{"compound": "MoAlSb", "space_group": "I4mm, tetragonal", "method": "PBEsol+DMFT", "largest lasting moment of a d shell in the paramagnet [μB]": 0.053, "largest instantaneous moment of a d shell [μB]": 1.711, "mass enhancement of the quasiparticles": 1.082}
{"compound": "Ni3Sn", "space_group": "I4/mmm", "method": "r²SCAN+rVV10", "volume [Å³ per atom]": 12.4, "experimental value": "Ni3Sn (Fm-3m): volume = 13.37 Å³/atom (diffraction)"}
{"compound": "BeMgSnSiP4", "space_group": "I-4", "method": "PBEsol", "volume [Å³ per atom]": 20.3}
{"compound": "ordered HfSn0.5Si0.5O4", "space_group": "I-4m2, tetragonal", "method": "r2SCAN", "density [g/cm³]": 7.376, "mean distance to the nearest neighbour [Å]": 1.834, "lattice constant a [Å]": 6.679, "lattice constant c [Å]": 6.377, "mean distance from Si to its 4 nearest neighbours [Å]": 1.644, "mean distance from Sn to its 4 nearest neighbours [Å]": 1.912}
{"compound": "SrLaAuSTe2", "space_group": "Cmcm, orthorhombic", "system": "under biaxial strain of +0.8% in the (001) plane", "method": "HSE06", "computed smallest direct gap [eV]": 1.444}
{"compound": "Na2BrI", "space_group": "R-3m", "method": "optB88-vdW", "lowest optical phonon at the zone centre (negative if imaginary) [cm⁻¹]": 63.35}
{"compound": "ordered KMg0.5Zn0.5F3", "space_group": "Fm-3m, cubic", "method": "PET-OMAD-S (machine-learned potential)", "shear modulus (Hill average) [GPa]": 39.78, "Young's modulus (Hill average) [GPa]": 101.3, "highest zone-centre vibration of the computed cell [cm⁻¹]": 511.5, "energy of mixing from KZnF3 and KMgF3 in the Pm-3m structure [meV/atom]": 2.437, "Poisson's ratio (Hill average)": 0.273, "longitudinal speed of sound in a polycrystal [km/s]": 5.953}
{"compound": "RuIn3", "space_group": "P42/mnm, tetragonal", "system": "under biaxial strain of -2.4% in the (110) plane", "method": "PBEsol", "energy relative to the unstrained cell [meV/atom]": 14.92, "mean in-plane stress, positive in tension [GPa]": -4.594}